First-principles data

VAlSe2Te2 (Pm), sheet, 2 layers by PBE+D3(BJ) => mean distance to the nearest neighbour 2.551 Å, height between the outermost atoms 9.665 Å, mean spacing of the layers 6.342 Å
fcc Ti by r2SCAN meta-GGA => lattice constant a 4.111 Å [measured: Ti (fcc, Fm-3m): a = 4.02 Å (film, nanostructure, nanocrystalline, initial growth stage, ion-beam sputtered)]
ordered Ta0.5Nb0.5N (Cmc21), (110) face, 12.3 Å film by r2SCAN meta-GGA => surface energy 3.11 J/m²
Ta3Se5S, sheet by DFT (PBE) => work function 5.44 eV
MnW (Cmmm), (010) face, 10.7 Å film by DFT (PBEsol) => surface energy 3.17 J/m²
LiScS2 (P-6m2), (11-20) surface, 4.3 Å film by DFT (PBEsol) => ionization potential 5.56 eV
hcp Co (P63/mmc) by DFT (PBE) => volume 10.9 Å³ per atom [measured: volume = 11.07 Å³/atom (diffraction)]
InGa2SbBi2 (P3m1), neutral Bi vacancy (next to 3 Ga and 1 In), 24-atom cell, from the pure elements by DFT (PBEsol) => formation energy 1.98 eV
SO6I2 (C2/c), sheet, 1 layer by DFT-LDA => calculated band gap 2.06 eV
InBr (Cmcm), cadmium on the indium site (Cd_{In}), 1 in 12 by DFT (PBE) => lattice constant a 4.663 Å, lattice constant b 12.59 Å, lattice constant c 4.516 Å, mean distance from the doped site to its 5 nearest neighbours 3.169 Å, change in volume per atom -3.186 %
NaZnP (P4/nmm), (100) surface, 6.0 Å film by DFT (PBEsol) => surface energy 0.66 J/m²
Bi3Al2Ga (Imm2), (010) face, 13.5 Å film by r2SCAN meta-GGA => ionization potential 4.38 eV
WHfC2 (P-6m2) by DFT (PBE) => density of states within about 0.4 eV of the Fermi level 0.553 states/eV per atom
ordered Sc0.6Al0.4N (C2/m), (110) face, 11.6 Å film by DFT (PBEsol) => electron affinity 3.98 eV
wurtzite AlAs (P63mc), (11-20) surface, 6.1 Å film by DFT (PBE) => electron affinity 4.44 eV [measured: AlAs (F-43m): electron affinity = 3.5 eV (300 K)]
OsSe2, (001) film, about 9 Å thick, with S for the outermost Se by HSE06 hybrid DFT => electron affinity 4.53 eV